Calculated properties

Compound & Symmetry & experiment & Theory & Result \\
\hline
monoclinic C$_4$H$_{16}$CaCl$_2$N$_8$O$_4$ & No. 14 & - & r2SCAN+SOC & hole-band spin splitting 0.00 meV; valence-band spin-splitting coefficient α 0.00 eV Å; spin splitting of the conduction band 0.00 meV; conduction band spin splitting parameter α$_c$ 0.00 eV Å \\
cubic Zr$_4$Os$_2$N & No. 227 & - & r2SCAN meta-GGA & V/N 17.0 Å³/atom \\
hexagonal Mg$_3$CuAg$_2$In$_3$ & No. 189 & - & r2SCAN meta-GGA & imaginary part of the dielectric constant due to interband transitions at 0.5 eV 125; imaginary part of the dielectric constant due to interband transitions at 0.75 eV 85; imaginary part of the dielectric constant due to interband transitions at 1 eV 49; imaginary part of the dielectric constant due to interband transitions at 1.25 eV 29; imaginary part of the dielectric constant due to interband transitions at 1.5 eV 23; imaginary part of the dielectric constant due to interband transitions at 2 eV 32 \\
CsRbCdBr₄ & Ama2 & - & r2SCAN+rVV10 & valence-band separation E$_{v1}$ − E$_{v2}$ 0.00 eV \\
hexagonal Zr$_3$Rh$_2$IrZn$_3$ & No. 189 & - & r2SCAN meta-GGA & formation energy -0.66 eV/atom \\
triclinic C$_{18}$H$_{15}$ClN$_2$ & No. 2 & - & r2SCAN+rVV10 & V/N 9.9 Å³/atom \\
triclinic Na$_2$YCuF$_8$ & No. 2 & - & r2SCAN meta-GGA & ΔE$_{hull}$ 91 meV atom⁻¹; E$_{coh}$ 4.43 eV/atom; crystal density 3.53 g/cc \\
trigonal Mg$_4$Rh$_2$Ag$_3$ & No. 164 & - & r2SCAN meta-GGA & resistivity–mean free path product along the worst axis 16.8 ×10⁻¹⁶ Ω m² \\
LiCaN & Pnma & - & r2SCAN+SOC & hole-band spin splitting 0.00 meV; valence-band spin-splitting coefficient α 0.00 eV Å; spin splitting of the conduction band 0.00 meV; conduction band spin splitting parameter α$_c$ 0.00 eV Å \\
Na2HgAuBr6 & P1 & - & r2SCAN+rVV10 & ΔE$_{hull}$ 63 meV atom⁻¹; E$_{coh}$ 2.45 eV/atom; crystal density 5.20 g/cc; formation energy with SOC -0.871 eV/atom \\
cubic BaNiSi & No. 198 & - & r2SCAN meta-GGA & imaginary part of the dielectric constant due to interband transitions at 3 eV 7.3; imaginary part of the dielectric constant due to interband transitions at 5 eV 5.4 \\
hexagonal BaGeSb & No. 187 & - & r2SCAN+rVV10 & Ba 5d partial density of states at the Fermi level per eV per Ba atom 0.26; Ge 4s partial density of states at the Fermi level per eV per Ge atom 0.082; Ge 4p partial density of states at the Fermi level per eV per Ge atom 0.49; Sb 5s partial density of states at the Fermi level per eV per Sb atom 0.046; Sb 5p partial density of states at the Fermi level per eV per Sb atom 0.34 \\
K2PaUSe4 & P2/m & - & r2SCAN+rVV10 & abs(m$_{spin}$) on Pa (SOC) 1.20 μ_B; abs(m$_{spin}$) on U (SOC) 2.51 μ_B \\
C9H6S2 & P-1 & - & r2SCAN+rVV10 shifted to the HSE06 gap & calculated blueshift of the absorption onset from the bandgap 0.01 eV; direct absorption onset at α = 10 μm⁻¹ 2.61 eV; linear absorption coefficient (direct transitions, 589 nm) 0.00 per μm; ideal solar cell efficiency for a 0.5 μm thick absorber with direct absorption only 12.7 % \\
monoclinic LiYb$_2$Cl$_5$ & No. 15 & - & r2SCAN meta-GGA & n-type DOS effective mass 0.38 m0; N$_c$ at room temperature 5.9e+18 cm^-3; gap to the next-higher conduction band 0.70 eV; valence-band separation E$_{v1}$ − E$_{v2}$ 0.00 eV \\
Ti2RuIn & P4/mmm & - & r2SCAN meta-GGA & imaginary part of the dielectric constant due to interband transitions at 3 eV 18; imaginary part of the dielectric constant due to interband transitions at 5 eV 16 \\
triclinic Cs$_3$SnPSe$_7$ & No. 2 & - & r2SCAN+rVV10 & valence-band separation E$_{v1}$ − E$_{v2}$ 0.01 eV \\
rhombohedral Ba$_3$Ni$_7$B$_2$ & No. 166 & - & r2SCAN meta-GGA & real part of the dielectric function at 633 nm 2.5; Im(ε) at 633 nm 20 \\
Cs3Pu2ZrSe6 & C2/m & - & r2SCAN+rVV10 & V/N 31.9 Å³/atom \\
monoclinic NiAuGa & No. 12 & - & r2SCAN meta-GGA & Ni 3d orbital occupancy per atom 8.9; centre of gravity of the occupied Ni 3d states with respect to the Fermi energy -1.82 eV; Au 5d orbital occupancy per atom 9.6; centre of gravity of the occupied Au 5d states with respect to the Fermi energy -5.13 eV; Ga 4s orbital occupancy per atom 1.4; centre of gravity of the occupied Ga 4s states with respect to the Fermi energy -7.16 eV \\
åkermanite-type Ba$_2$CoGe$_2$O$_7$ & - & saturation moment per atom = 0.2583 μB (in a saturating field, along c, 0.5 K, pulsed-field magnetization) & r2SCAN+U & total magnetic moment per atom 0.00 Bohr magnetons per atom \\
cubic RhIrSi & No. 216 & - & r2SCAN meta-GGA & lightness (L*) 83; CIE 1976 a* coordinate 1; CIE 1976 b* coordinate 8; CIELAB chroma C* 8 \\
triclinic C$_7$H$_{10}$FO$_7$PS & No. 2 & - & HSE06 hybrid DFT & calculated E$_g$ (direct) 5.43 eV; calculated energy gap including spin-orbit interaction 5.43 eV \\
triclinic ZnCoP$_2$O$_7$ & No. 2 & - & r2SCAN+U & Néel temperature 7.2 K; magnetic ordering temperature in the mean-field approximation 11 K; Θ$_{CW}$ -4.3 K; magnon bandwidth W 2.6 meV; spin-wave velocity v$_{sw}$ (maximum) 0.91 km s⁻¹; velocity of the slowest spin waves 0.37 km s⁻¹ \\